PbMgSSe (space group P3m1) (on the lattice of PbCdSSe) was studied in DFT-PBEsol, where its theoretical minimum direct energy gap equals 1.163 eV.
Within HSE06@PBE, cubic LaGaO$_3$ is found to have a theoretical minimum direct energy gap of 5.327 eV. As measured, LaGaO3 (Pnma) has a band gap of 4.4 eV.